DFT results

Compound, Space group, Theory, Formation enthalpy [eV per atom], measured
RbTbTe2, R-3m, r2SCAN+rVV10, -1.66, -
GaAl₂N₃, "Cm, no. 8", r2SCAN, -1.30, -
tetraarsenic trisulfide, "R3̄m, no. 166", r2SCAN+rVV10, -0.05, -
δ-NbNi₃, -, r2SCAN+rVV10, -0.28, "formation enthalpy -130 kJ/mol (give or take 0.049, by calorimetry)"
Tl₃(CO₃)F, "P2₁, no. 4", r2SCAN+rVV10, -1.41, -
InGeSe3, R-3, HSE06+D3, -0.50, -
monoclinic sodium manganese dioxide, -, r2SCAN+U, -2.05, -
PbZnIn₂O₆, "R3, no. 146", r2SCAN, -1.51, -
Ba2VS4, Pnma, r2SCAN+rVV10, -1.91, -
ordered Sc₀.₅Ga₀.₅N, "P3m1, no. 156", r2SCAN, -1.23, -
Y₁₆RhHf₁₅O₅₆, "R3̄m, no. 166", r2SCAN, -3.73, -
titanium arsenide, "Fm3̄m, no. 225", r2SCAN, -0.96, TiAs (P63/mmc): formation enthalpy -35.8 kcal/mol (298 K)